Simulation summary

compound & symmetry & system & method & remark & result & lab value \\
\hline
CaMg$_2$VO$_4$ & Cmmm & - & DFT-PBEsol & not the ground state & magnetization M 0.35 μB per atom & - \\
CaPdAg4 & F-43m & - & SevenNet-l3i5 (machine-learned potential) & - & modulus of rigidity (Hill average) 25.38 GPa; VRH-averaged elastic modulus E 68.25 GPa; C$_{11}$ 99.95 GPa; C$_{12}$ 59.64 GPa; C$_{44}$ 29.62 GPa; Poisson's ratio (Hill) 0.344 & - \\
β-indium(II) selenide & - & - & DFT (LDA) & without LO-TO splitting & ω$_{max}$(Γ) 232 cm^-1 & highest zone-centre phonon = 227 cm⁻¹ (micro-Raman at room temperature) \\
Ti$_2$InAl & I$\bar{4}$m2 & - & MACE-MPA-0 (machine-learned potential) & without LO-TO splitting & ω$_{max}$(Γ) 210 cm^-1 & - \\
Lu$_{10}$CuAu & I4/mmm & - & DFT-HSE06 & - & computed E$_g$ 0.00 eV & - \\
alpha-MoCl3 & C2/m & - & DFT-r2SCAN & - & computed E$_g$ 2.19 eV & - \\
zinc(II) fluoride & R$\bar{3}$m & - & optB88-vdW & - & formation enthalpy -2.46 eV/atom & ZnF2 (P42/mnm): formation enthalpy = -764.4 kJ/mol (298 K, fluorine bomb calorimetry) \\
Cd$_3$Zn$_2$S$_3$Se$_2$ & R3m & - & DFT-r2SCAN & - & lattice constant a 4.091 Å; c-axis length 50.28 Å; ρ$_{calc}$ 4.936 g/cc; ⟨d$_{NN}$⟩ 2.440 Å & - \\
Cd$_3$HgSb$_4$As$_4$ & R3m & biaxial ε$_∥$ = +4.5%, (0001) plane & AM05 & - & volume 25.9 A^3/atom & - \\
BaSrMg$_2$ & P4/mmm & - & DFT-PBEsol & - & volume 37.1 A^3/atom & - \\
Y$_6$NbSe$_{12}$ & R$\bar{3}$ & - & DFT-HSE06 & - & formation enthalpy -1.72 eV/atom & - \\
InBiO$_2$ & P6$_3$/mmc & -3.6% equibiaxial strain in (11$\bar{2}$0), other strain components zero & DFT-r2SCAN & - & DOS within ~0.2 eV of E$_F$ 0.127 states/eV per atom; energy relative to the unstrained structure 44.13 meV per atom; direction-averaged in-plane stress σ$_{ip}$ (positive for tension) -12.86 GPa & - \\
MgTe & F-43m & +1.6% biaxial strain in the (001) plane & DFT-r2SCAN & - & ρ$_{calc}$ 3.706 g/cc; ⟨d$_{NN}$⟩ 2.807 Å; shortest Te–neighbor distance in the first coordination shell 2.807 Å; longest Te bond length in the first coordination shell 2.807 Å; strain perpendicular to the (001) plane -2.179 % & unstrained MgTe (phase not stated): density = 3.86 g/cm³ \\
Sn$_2$Hg$_3$Se$_2$Te$_3$ & R3m & - & optB88-vdW & doubtful: it includes the strain energy of another functional's geometry & formation enthalpy -0.14 eV/atom & - \\
ScCu$_2$GaO$_4$ & P$\bar{3}$m1 & biaxial ε$_∥$ = +1.5%, (0001) plane & RS-DDH & - & computed smallest valence-to-conduction band gap at the same k-point 3.458 eV & - \\
Mo$_5$Al & P2/m & - & HSEsol+SOC & - & volume 15.0 A^3/atom & - \\
RbKP$_2$F$_8$ & C2 & - & AM05 & - & computed E$_g$ 4.58 eV & - \\
Al2GaInN4 & No. 111 & (001)-plane biaxial strain: +2%, cell clamped out of plane & PBEsol+D3(BJ) & - & energy relative to the unstrained structure 10.79 meV per atom; direction-averaged in-plane stress σ$_{ip}$ (positive for tension) 7.642 GPa & - \\
Cu$_4$Sn & I4/m & biaxial ε$_∥$ = -0.8%, (001) plane & DFT-HSE06 & without LO-TO splitting & ω$_{max}$(Γ) 193 cm^-1 & - \\
In4GaN5 & R-3m & - & DFT-HSE06 & - & computed E$_g$ 1.34 eV & Ga0.2In0.8N (alloy, P63mc): band gap = 0.98 eV (film, 10 K, photoluminescence) \\
B$_2$Ga$_2$Al$_3$As$_7$ & R3m & - & DFT-HSE06 & - & computed E$_g$ 0.95 eV & - \\
CaScZn4 & Pmmm & - & DFT-r2SCAN & - & frequency of the lowest Γ-point optical mode (negative values denote imaginary frequencies) 92.31 cm^-1 & - \\
Sc$_4$TiN$_4$ & I4/m & - & PBEsol+DMFT & - & maximum long-time d-shell magnetic moment in the paramagnetic phase 0.163 Bohr magnetons; instantaneous d-shell moment (maximum over sites) 1.442 Bohr magnetons; quasiparticle mass enhancement factor m*/m$_b$ 1.103 & - \\
CaMg$_2$Cu$_3$ & P4/mmm & - & HSE12 & - & DOS within ~0.2 eV of E$_F$ 0.305 states/eV per atom & - \\